{"formula": "MnCoSn2", "sg": "Fm-3m", "case": "-2.4% biaxial strain in the (111) plane", "xc": "LAK", "remark": "not the ground state", "net moment [μB/atom]": 0.88}
{"formula": "La4Fe3O10", "sg": "I4/mmm, #139", "xc": "PBE+U", "net moment [μB/atom]": 0.26}
{"formula": "Li2CoMn3O8", "sg": "R3m, #160", "case": "+1% biaxial strain in the (0001) plane, other dimensions held", "xc": "PBEsol+U", "net moment [μB/atom]": 0.43}
{"formula": "VSiCSn", "sg": "P3m1", "xc": "MS2", "net moment [μB/atom]": 0.84}
{"formula": "MnTe", "sg": "P63/mmc, #194", "case": "-1% biaxial strain in the (0001) plane", "xc": "PBE", "net moment [μB/atom]": 0.00}
{"formula": "Fe3CoPt4Ag4", "sg": "Pmm2, #25", "case": "on the lattice of Fe3CoPt4Ni4", "xc": "PBE", "net moment [μB/atom]": 0.96}
{"formula": "Hg3Fe4O6F6", "sg": "I-42m", "xc": "r2SCAN", "net moment [μB/atom]": 0.00}
{"formula": "Fe13Ni3", "sg": "P4/mmm, #123", "xc": "WC", "net moment [μB/atom]": 2.18}
{"formula": "CoRh", "sg": "P21/m, #11", "case": "on the lattice of CoFe", "xc": "PBE", "net moment [μB/atom]": 0.83}
{"formula": "FeRhNi2", "sg": "Pmm2, #25", "case": "on the lattice of FeCoNi2", "xc": "LDA", "net moment [μB/atom]": 1.05}
{"formula": "Mn2AuZn", "sg": "P4/mmm, #123", "xc": "revTPSS", "remark": "not the ground state", "net moment [μB/atom]": 1.95}
{"formula": "NiZn", "sg": "R-3m", "case": "on the lattice of CuZn", "xc": "PBE", "net moment [μB/atom]": 0.00}
{"formula": "PbCoF5", "sg": "P21/c, #14", "xc": "PBE+U", "net moment [μB/atom]": 0.00}
{"formula": "TiAl3O6", "sg": "R3, #146", "case": "+2.25% biaxial strain in the (0001) plane", "xc": "rev-vdW-DF2", "net moment [μB/atom]": 0.10}
{"formula": "Cr2F5", "sg": "C2/c, #15", "case": "spins alternating (110) planes", "xc": "PBE", "net moment [μB/atom]": 0.00}
{"formula": "MnFe3Pt2Ni2", "sg": "Pmmm, #47", "xc": "PBEsol", "net moment [μB/atom]": 1.73}
{"formula": "HfTi2VO8", "sg": "Pmmm, #47", "case": "+5.4% shear strain between [010] and [001]", "xc": "PBE", "net moment [μB/atom]": 0.08}
{"formula": "Sr2MnVO6", "sg": "Pmm2, #25", "case": "on the lattice of Ba2MnVO6", "xc": "r2SCAN", "net moment [μB/atom]": 0.40}
{"formula": "CoC2N2S2", "case": "sheet", "xc": "HSE03", "net moment [μB/atom]": 0.14}
{"formula": "LiErSe2", "sg": "R-3m", "xc": "PBE", "net moment [μB/atom]": 0.72}
{"formula": "HfTaV2S8", "sg": "P2/m", "xc": "PBE", "remark": "doubtful: the cells may be in different spin or electronic states, so their differences needn't come from the stated change", "net moment [μB/atom]": 0.19}
{"formula": "Mn3Pt8Ni12Si6", "sg": "Fm-3m, #225", "xc": "PBE", "net moment [μB/atom]": 0.47}
{"formula": "Mo2NiCo", "sg": "P3m1, #156", "case": "on the lattice of Mo2RuCo", "xc": "LDA", "net moment [μB/atom]": 0.21}
{"formula": "TmAu2In", "sg": "Fm-3m, #225", "case": "on the lattice of TmCu2In", "xc": "PBE", "net moment [μB/atom]": 0.34}
{"formula": "MgCu3O4", "sg": "P-43m, #215", "case": "at 8 GPa", "xc": "MS2", "net moment [μB/atom]": 0.37}
{"formula": "Fe7Co", "sg": "Im-3m", "case": "-2.4% biaxial strain in the (001) plane", "xc": "PBEsol", "net moment [μB/atom]": 2.19}
{"formula": "MnHg3", "sg": "P4/mmm, #123", "xc": "PBEsol", "net moment [μB/atom]": 0.00}
{"formula": "Ba3Mn4Ge16", "sg": "I4/mmm, #139", "xc": "PBE", "net moment [μB/atom]": 0.37}
{"formula": "CoPt", "sg": "Pm-3m", "xc": "RPBE", "net moment [μB/atom]": 1.18, "experimental value": "CoPt (P4/mmm): saturation moment per atom 1.2 μB (magnetization)"}
{"formula": "Rb4MnPd3F12", "sg": "Cmmm, #65", "xc": "r2SCAN", "net moment [μB/atom]": 0.26}
{"formula": "GdScFe4", "sg": "F-43m, #216", "case": "at 3 GPa", "xc": "PBEsol", "remark": "not the ground state", "net moment [μB/atom]": 2.06}
{"formula": "Li5VP2O9", "sg": "I4/mcm, #140", "xc": "PBE", "net moment [μB/atom]": 0.12}